WC predicts that HfMnRhNi (F-43m) has a formation energy of -0.40 eV per atom.
rMS-RPBEl predicts that Ba3As2Sb (No. 189) has a hole eff. mass (directional harmonic avg.) of 0.718 m0.
PBEsol+D3(BJ) gives CO2 (No. 136) (at 4 GPa) an atomic volume of 11.2 Å³/atom. When CO2 (Pa-3) at ambient pressure is measured, the volume is 14.82 Å³/atom (150 K, diffraction).
rVV10 predicts that C27H20OS2 (No. 2) (remark: doubtful) has a hole eff. mass (directional harmonic avg.) of 4.664 m0.
PET-OMat-S (machine-learned potential) gives Pd12AuSn3 intermetallic (No. 123) (-1% axial strain in the [001] direction) a strain-induced change in total energy of 0.377 meV per atom and a tension-positive uniaxial stress of -0.730 GPa.
HISS+SOC predicts that ScHfIn4 intermetallic (No. 216) has a computed energy band gap of 0.00 eV.
BEEF-vdW predicts that VNi2Pb intermetallic (No. 11) has a DOS near E_F (about ±0.2 eV) of 1.022 states/eV per atom.
r2SCAN+rVV10+SOC predicts that WCu6Al5 intermetallic (No. 65) has an atomic volume of 13.1 Å³/atom.
GGA-PBEsol gives Mn2CoPd6 intermetallic (No. 69) an atomic volume of 13.9 Å³/atom.
revPBE0 gives Cs2Mg2KTlTe4 (No. 8) a computed energy band gap of 3.11 eV.
HSE gives wolframite-type MnMoO4 (biaxial ε_∥ = -1.5%, (001) plane) a magnetic moment of 0.83 Bohr magnetons per atom.
mBEEF predicts that IrPTe (No. 14) has a formation energy of -0.55 eV per atom.
vdW-DF2 predicts that MgRh2S4 (Fd-3m) has a hole eff. mass (directional harmonic avg.) of 2.164 m0, a G_VRH of 34.52 GPa, a VRH-averaged elastic modulus E of 91.05 GPa, an elastic modulus C11 of 117.6 GPa and an elastic modulus C12 of 66.87 GPa.
HISS gives NiRh7Pd2 (C2) (+1.6% biaxial strain in the (001) plane) a computed energy band gap of 0.00 eV.
DFT-LDA gives Sn3Zr2SSe9 (P3m1) (remark: doubtful: it includes the strain energy of another functional's geometry) a formation energy of -0.78 eV per atom.
rev-vdW-DF2 gives ordered In0.5Ga0.5S0.5Se0.5 (No. 186) an electron effective mass m* of 0.11 m0.
r²SCAN predicts that Cu2CdGeS2Se2 (No. 5) has a hole eff. mass (directional harmonic avg.) of 0.274 m0.
HSE gives ordered PtGeTe0.5Se0.5 (No. 4) (uniaxial ε_[010] = +2%, ε_⊥ = 0) a mean NN distance of 2.525 Å, a shortest bond length from Te to its first coordination sphere of 2.627 Å and a d_max from Te to its first coordination shell of 2.660 Å.
r²SCAN predicts that the magnesium cadmium zinc selenide MgCdZn4Se6 (No. 156) has a hole eff. mass (directional harmonic avg.) of 0.444 m0.
HSE gives SrGeF6 (No. 225) a computed lowest direct band-gap energy E_dir of 8.678 eV, a G_VRH of 20.80 GPa, a VRH-averaged elastic modulus E of 55.16 GPa, an elastic modulus C11 of 135.9 GPa, an elastic modulus C12 of 11.18 GPa and an elastic modulus C44 of 7.79 GPa.
M11 predicts that rhombohedral AgBiSe2 (No. 166) (at 1.5 GPa) has a computed lowest direct band-gap energy E_dir of 5.462 eV and a median ħω of optical transitions of 7.082 eV.
r²SCAN predicts that Cd4La3YPd8 intermetallic (No. 166) has an atomic volume of 21.6 Å³/atom.
PET-OMat-S (machine-learned potential) predicts that LuRh2Ni intermetallic (No. 123) has a lowest q = 0 optical phonon frequency ν_opt (minus sign if imaginary) of 102.1 1/cm.
SCAN predicts that the cadmium sulfide CdS (No. 119) (lattice fixed to that of MnS) has an electron effective mass m* of 0.17 m0. When unstrained CdS (P63mc) is measured, the electron mass is 0.2 m_e (0 K).